When GaIn<sub>2</sub>N<sub>3</sub> (space group P-3m1) (+3% biaxial strain in the (0001) plane) is calculated with optB88-vdW, the calculated band gap E<sub>g</sub> is 0.00 eV. When Ga<sub>3</sub>Rh (space group Pm-3m) is calculated with PBE, the cell volume per atom is 15.6 Å^3/atom. In experiments on Ga3Rh (Cmc21), the volume is 15.56 Å³/atom (diffraction). When wurtzite boron phosphide is calculated with PBE+rVV10L, the calculated band gap E<sub>g</sub> is 0.98 eV. Experimentally, BP (zinc blende, F-43m) has a band gap of 2.0 eV. We ran PET-OMAD-S (machine-learned potential) on LiNbO3-type lithium tantalate and found that its bulk modulus B is 128 GPa. In experiments on it, the bulk modulus is 124.6 GPa (single crystal, 298 K, constant E, Reuss value from measured single-crystal elastic constants). When zinc blende copper(I) bromide is calculated with PBEsol0, the calculated min. direct gap is 2.208 eV. Experimentally, it has a band gap of 3.08 eV (direct). When Pb<sub>2</sub>MgS<sub>2</sub>Se (space group I4/mmm) is calculated with r2SCAN+rVV10, the electron effective mass is 0.27 mₑ. When AlNiCoTa (space group P4mm) (on the lattice of TaRuNiAl) is calculated with PBE, the calculated band gap E<sub>g</sub> is 0.00 eV. We ran PBE on Cu<sub>6</sub>RhPt (space group P-6m2) and found that its cell volume per atom is 12.8 Å^3/atom. We ran TPSS on RbICl<sub>2</sub> (rubidium dichloroiodide) (space group R-3m) and found that its electron effective mass is 1.07 mₑ. When ordered Sn<sub>0.25</sub>Si<sub>0.75</sub> (space group P-4m2) (-0.75% biaxial strain in the (001) plane) is calculated with optB88-vdW, the calculated band gap E<sub>g</sub> is 0.23 eV. When TaTiMo2 (space group Fm-3m) is calculated with PBE+SOC, the electronic density of states near the Fermi level (within about 0.2 eV) is 1.139 states/eV per atom and the average electron speed at the Fermi level is 4.918 10⁵ m/s. When TiSiC<sub>2</sub> (space group R3m) is calculated with PET-OMat-S (machine-learned potential), the G<sub>H</sub> is 66.56 GPa, the isotropic Young's modulus in the Voigt–Reuss–Hill (VRH) scheme is 176.9 GPa, the c<sub>11</sub> is 315.5 GPa, the c<sub>12</sub> is 99.16 GPa, the c<sub>13</sub> is 92.90 GPa and the c<sub>33</sub> is 347.7 GPa. We ran PBEsol on alpha-beryllium sulfate (+2.4% biaxial strain in the (001) plane, other dimensions held) and found that its E<sub>strained</sub> − E<sub>unstrained</sub> is 1.839 meV/atom and its mean biaxial stress (tension positive) is 1.326 GPa. When α-Ti (space group P63/mmc) (-3.6% biaxial strain in the (0001) plane) is calculated with r2SCAN, the minimum optical phonon frequency ω<sub>min</sub> at the Γ point (imaginary modes negative) is 134.5 1/cm, the e-ph resistivity at room temperature (I ∥ ab) is 46.93 micro-ohm cm, the e-ph resistivity at room temperature (I ∥ c) is 41.36 micro-ohm cm, the e-ph coupling constant is 0.478 and the electronic mean free path at room temperature is 3.224 nm. In the lab, unstrained Ti (P63/mmc) shows an electron–phonon coupling constant of 0.38 (empirical, from tunnelling, Tc and specific heat). In the lab, unstrained Ti (hexagonal, P63/mmc) shows a resistivity of 45.4 μΩ cm (single crystal, in the basal plane, 298 K) and a resistivity of 48 μΩ cm (single crystal, along c, 298 K). When Ti<sub>4</sub>CN<sub>2</sub> (space group I4/mmm) is calculated with PET-MAD-S 1.6 (machine-learned potential), the formation energy per atom is -1.56 eV atom⁻¹. We ran PBEsol on Ni<sub>2</sub>LaP<sub>2</sub> (space group I4/mmm) and found that its cell volume per atom is 14.9 Å^3/atom. In experiments on it, the volume is 15.47 Å³/atom (diffraction). We ran EAM (force field) on gamma-TiAl (space group P4/mmm) and found that its cell volume per atom is 17.4 Å^3/atom. When TiHf<sub>2</sub>B<sub>6</sub> (space group R-3m) is calculated with PBEsol, the longitudinal wave speed c<sub>L</sub> in a polycrystal is 8.066 km s⁻¹, the polycrystalline shear wave velocity is 5.243 km s⁻¹ and the Θ<sub>D</sub> (elastic) is 813.1 K. When zinc-blende ZnS (space group F-43m) is calculated with PBEsol on HSE06 bands+SOC, the direction-averaged μ<sub>e</sub> at room temperature is 459.5 cm2/V·s, the μ<sub>n</sub> (∥ strain plane, avg., 300 K) is 459.5 cm2/V·s, the electron mobility perpendicular to the strained plane at room temperature is 459.5 cm2/V·s, the isotropically averaged hole mobility (T = 300 K) is 48.15 cm2/V·s, the average hole mobility in the strained plane at room temperature is 48.15 cm2/V·s and the component of the hole mobility tensor normal to the strained plane at room temperature is 48.15 cm2/V·s. When ZnS (F-43m) is measured, the electron mobility is 165 cm²/(V s) (zincblende, 300 K, intrinsic) and the hole mobility is 0.001 m²/(V s) (cubic, 298 K). When LiF (lithium fluoride) (space group Fm-3m) (+0.5% biaxial strain in the (111) plane) is calculated with SCAN, the electron effective mass is 0.86 mₑ. We ran PBEsol on B1 barium telluride (-0.75% uniaxial strain along [110]) (remark: doubtful) and found that its electron effective mass is 0.35 mₑ. When VTi<sub>2</sub>CN<sub>2</sub> (space group P3m1) is calculated with PET-OMat-S (machine-learned potential), the c<sub>44</sub> is 166.6 GPa, the isotropic Poisson ratio (VRH) is 0.254, the longitudinal wave speed c<sub>L</sub> in a polycrystal is 9.326 km s⁻¹, the polycrystalline shear wave velocity is 5.353 km s⁻¹ and the Θ<sub>D</sub> (elastic) is 836.2 K. When AgIr<sub>2</sub>W (space group P4/mmm) is calculated with LDA, the electronic density of states near the Fermi level (within about 0.2 eV) is 0.791 states/eV per atom and the average electron speed at the Fermi level is 5.259 10⁵ m/s. We ran PBEsol on ZrPd<sub>2</sub>Si<sub>2</sub> (space group I4/mmm) and found that its c<sub>33</sub> is 285.1 GPa, its c<sub>44</sub> is 66.10 GPa, its isotropic Poisson ratio (VRH) is 0.346, its longitudinal wave speed c<sub>L</sub> in a polycrystal is 5.787 km s⁻¹, its polycrystalline shear wave velocity is 2.807 km s⁻¹ and its Θ<sub>D</sub> (elastic) is 376.2 K.